Simulation summary

crystal, symmetry, system, method, remark, volume per atom [Å³/atom], lab value
Cs₂TeCl₄Br₂, "I4/mmm, no. 139", -, vdW-DF3-opt1, -, 32, -
Ti2PtNiSi2, R3m, -, SCAN+rVV10, -, 15, -
WY₂O₆, "C2/m, no. 12", -, PBEsol, -, 13, WY2O6 (P212121): volume 13.01 Å³/atom (diffraction)
Sn₄AuNi, "P4/mmm, no. 123", -, PET-OMat-S (machine-learned potential), -, 23, -
Ga₆Al₂Sc, "P6/mmm, no. 191", -, r²SCAN-L, -, 17, -
CaSb, P63/mmc, +3% biaxial strain in the (0001) plane, SG4, "doubtful: the k-mesh, or the interpolation on it, may be too coarse", 33, -
VMo₃, "Cmcm, no. 63", -, r²SCAN, -, 15, -
Pb4ZnSe2Te3, I4mm, -, HSE06, -, 31, -
Pb₃SiO₅, "I4/mcm, no. 140", -, HSE06, -, 15, -
AuRb₂Cs₃SbAs, "R3m, no. 160", -, r²SCAN, -, 41, -
InBN2, P3m1, -, rev-vdW-DF2, -, 13, -
K2PdF3Cl, Amm2, -, PBEsol, -, 20, -